DFT results

Q: What does DFT-r2SCAN give for CsAgMoS4 in F-43m?
A: The density is 2.512 g/cm^3, the mean nearest-neighbour (NN) spacing is 2.546 angstrom, the unit-cell edge length a is 10.71 angstrom and the Ag-site bond length averaged over the 4 nearest neighbours is 2.460 angstrom.

Q: What does DFT-PBEsol give for HfFe2 in Fd-3m?
A: The volume per atom is 13.7 Å3/atom.

Q: What does SevenNet-l3i5 (machine-learned potential) give for In2Ga3As5 in C2?
A: The lowest q = 0 optical phonon frequency ν_opt (minus sign if imaginary) is 67.94 1/cm.

Q: What does PW91 give for a sheet of SrBrI?
A: The electron affinity χ is 2.41 eV.

Task: estimate the PBE+U result for CsCuVF6 in C2/c.
Answer: largest on-site spin moment 1.840 μB

Task: estimate the DFT-PBE result for BaRhAgAs2 in I-4m2 (-3% biaxial strain in the (001) plane).
Answer: DOS within ~0.2 eV of EF 0.839 states/eV per atom, strain energy 7.988 meV per atom and mean in-plane stress (negative in compression) -1.918 GPa

Q: What does PET-OMat-S (machine-learned potential) give for RhPt2 in P-3m1?
A: The formation energy is -0.01 eV/atom.

Task: estimate the DFT-PBEsol result for Y2SSe2 in P-6m2 (-1% biaxial strain in the (0001) plane) (remark: without LO-TO splitting).
Answer: highest-frequency Γ mode without LO–TO splitting 398 1/cm

Q: What does Stillinger-Weber (force field) give for Zn5S2Se2Te in R3m?
A: The lowest q = 0 optical phonon frequency ν_opt (minus sign if imaginary) is 45.02 1/cm.

When unstrained Ge (Fd-3m) is measured, the volume is 22.63 Å³/atom (diffraction).
Q: What does DFT (LDA) give for hexagonal-diamond germanium in P63/mmc (+2.4% biaxial strain in the (0001) plane)?
A: The volume per atom is 22.7 Å3/atom.

Q: What does SevenNet-0 (machine-learned potential) give for TiVO4 in I41md?
A: The relative energy E_rel (reference: Pmn21 ordering) is 3.883 meV per atom.

Q: What does LAK give for HfVMn in Imma (-1% uniaxial strain along [001])?
A: The DOS within ~0.2 eV of EF is 0.526 states/eV per atom.

Q: What does DFT-PBEsol give for GaAl2P3 in P3m1?
A: The VRH shear modulus G is 48.00 GPa, the polycrystalline Young's modulus (Hill) is 121.5 GPa, the C11 is 159.4 GPa, the C12 is 54.52 GPa and the C13 is 44.87 GPa.

Q: What does MS2 give for Hf2P in P-62m (+1.5% biaxial strain in the (0001) plane)?
A: The DOS within ~0.2 eV of EF is 0.790 states/eV per atom.

Task: estimate the DFT-PBE result for Pb2GeSiO8 in Pmmm (on the lattice of Sn2GeSiO8).
Answer: mean nearest-neighbour (NN) spacing 1.867 angstrom and Pb-site bond length averaged over the 6 nearest neighbours 2.109 angstrom

Q: What does DFT-PBE give for SnGe2Se3 in C2/m (+2.25% biaxial strain in the (010) plane)?
A: The unit-cell edge length a is 21.76 angstrom, the length of lattice vector b is 4.051 angstrom, the unit-cell parameter c is 7.296 angstrom, the density is 5.483 g/cm^3, the mean nearest-neighbour (NN) spacing is 2.817 angstrom and the min. Sn–1NN distance is 2.889 angstrom.

Q: What does DFT-PBEsol give for a free-standing 2D crystal of TaMoS4 (+1.5% biaxial strain in its plane)?
A: The mean nearest-neighbour (NN) spacing is 2.423 angstrom, the thickness t measured between outermost atomic centres is 3.080 angstrom, the min. S–1NN distance is 2.418 angstrom and the largest S–ligand distance in the first coordination shell is 2.461 angstrom.

Q: What does PET-OMAD-S (machine-learned potential) give for LuGaO3 in P63/mmc (-0.5% biaxial strain in the (0001) plane)?
A: The strain energy is 0.596 meV per atom and the mean in-plane stress (negative in compression) is -1.631 GPa.

Q: What does DFT (LDA) give for SnZnO2 in P4mm?
A: The CBM effective mass is 0.47 m₀.

Task: estimate the PBEsol0 result for Sc4AlGaN6 in C2/m.
Answer: computed energy band gap 2.43 eV

When unstrained HfO2 (phase not stated) is measured, the static permittivity is 25 (bulk value).
Task: estimate the DFT (LDA) result for HfO2 in P42/nmc (+1.6% uniaxial strain along [100]).
Answer: low-frequency dielectric constant 54.6

Experiment gives AlPO4 (P3121) a volume of 12.89 Å³/atom (diffraction).
Task: estimate the CHGNet 0.3.0 (machine-learned potential) result for berlinite (AlPO4) in P3121.
Answer: volume per atom 13.9 Å3/atom

Task: estimate the Vashishta (force field) result for 19H-silicon carbide in P3m1 (+2.4% biaxial strain in the (0001) plane).
Answer: strain energy 15.59 meV per atom and mean in-plane stress (negative in compression) 9.592 GPa

Task: estimate the DFT-PBE result for CdGeH3F3 in Pmmm (remark: doubtful: it includes the strain energy of another functional's geometry).
Answer: formation energy -0.91 eV/atom